According to LDA, MgZnGeO4 (Imma, no. 74) (remark: doubtful) has a reciprocal of the direction-averaged inverse hole effective mass of 1.300 m0.

At the r2SCAN level, ZrMoTi6S16 (Immm, no. 71) shows a formation energy of -1.32 eV atom⁻¹.

According to PBE, a neutral B interstitial in HfNbCN (R3m) (28-atom cell, from the pure elements) (remark: doubtful: it includes the strain energy of another functional's geometry) has an energy of formation of 3.62 eV.

At the PBEsol level, the (0001) surface of corundum-type Ti2O3 (R-3c) (9.3 Å film) shows a vacuum work function of 3.19 eV. Experimentally, Ti2O3 (R-3c) has a work function of 3.9 eV (single crystal, (10-12) face, UHV cleaved).

According to LDA, a neutral missing Ta atom in ZrTaC2 (P4/mmm, no. 123) (32-atom simulation cell) has an electronic density of states near the Fermi level (within about 0.4 eV) of 0.246 states/eV per atom.

At the LDA level, an I-on-Se substitution in Tl3VSe4 (I-43m, no. 217) (1 of 16 replaced) shows a M_tot per cell of 1 μ_B and a max. atomic spin moment m_s of 0.993 μ_B.

According to r2SCAN, a neutral Se-on-Pb antisite (site 1 of 2) in Pb3Se2Te (Immm, no. 71) (30-atom simulation cell) has a computed widest DOS gap near the Fermi level E_F of 0.470 eV and a computed E_LUMO − E_HOMO of 0.470 eV.

According to rev-vdW-DF2, a two-dimensional structure of ordered SnS0.5Se0.5 (Amm2, no. 38) (1 layer thick) (remark: doubtful) has a CBM depth below vacuum of 3.46 eV.

According to r2SCAN, a neutral C interstitial in YSc3B8 (P6/mmm, no. 191) (supercell size: 24 atoms, reference: pure elements) has an energy of formation of 2.45 eV.

At the RPBE level, CoNiGe2 (Pmn2_1, no. 31) (remark: doubtful: it includes the strain energy of another functional's geometry) shows a formation energy of -0.23 eV atom⁻¹.

At the r2SCAN+D3(BJ) level, NbWSe4 (Cm, no. 8) shows a formation energy of -0.79 eV atom⁻¹.

According to PBEsol, a (111) film of Co (about 8 Å thick, with Pt for the outermost Co) has a vacuum work function of 5.45 eV.

At the r2SCAN level, Mn2V2O7 (C2/m, no. 12) shows a bulk modulus B_0 of 111 GPa.

At the PBEsol level, O substituting for N (site 1 of 8) in Ta3Nb5N8 (P3m1) (12.5% O) shows a lattice parameter a of 2.926 Å, a c-axis lattice parameter of 23.07 Å, an average distance from the dopant site to its 6 nearest neighbors of 2.272 Å and a relative variation of the volume per atom of 0.436 %.

According to PBEsol, SnIn (C2/m) has a lattice parameter a of 5.834 Å, a b-axis length of 3.379 Å, a c-axis lattice parameter of 5.631 Å, a calculated density of 7.429 g cm⁻³, an average nearest-neighbor distance of 3.284 Å and a cell angle beta (conventional cell) of 109.9 deg.

At the PBE level, the (001) surface of RuPd2NiGe2 (P-4m2) (6.5 Å film) shows a surface energy of 1.14 J m⁻².

According to PBE, the (001) surface of S (Pm-3m) (20.3 Å film) (remark: doubtful: the cells may differ in a second way, such as a distortion that only some of them made, so their differences needn't come from the stated change) has a surface energy of -0.16 J m⁻².

According to PBE0@PBE, a two-dimensional structure of Bi2Sb2Se3S3 (Cm, no. 8) (2-layer stack) has a computed direct band gap of 1.239 eV.

According to PBEsol, BaSrLa2Cu2B2O10 (P4, no. 75) has an electronic density of states near the Fermi level (within about 0.4 eV) of 0.100 states/eV per atom and an energy of mixing ΔE_mix (reference states: BaLaCuBO5 and SrLaCuBO5, both in space group P4bm) of 0.808 meV atom⁻¹.

According to HSE06, Ba3ZrTi2O9 (Amm2) has a computed widest DOS gap near the Fermi level E_F of 4.107 eV and a computed E_LUMO − E_HOMO of 4.107 eV.

At the HSE06+D3(BJ) level, MgGeN2 (P3m1, no. 156) shows a computed VBM–CBM gap of 1.36 eV. As measured, MgGeN2 (Pna21) has a band gap of 4.28 eV (film, optical transmittance).

According to r2SCAN, the (100) surface of Li3PS2Se2 (P-421m) (12.3 Å film) has a computed direct band gap of 2.247 eV.

According to PET-MAD-S 1.6 (machine-learned potential), AlInB4N6 (Cm, no. 8) has a formation energy of -0.75 eV atom⁻¹.

At the PBEsol level, a neutral missing O atom (3-fold site) in BaPbZr2O6 (Amm2, no. 38) (30-atom simulation cell) shows an average outward breathing displacement of the defect's nearest neighbours of 0.004 Å and a largest displacement of a host atom of 0.343 Å.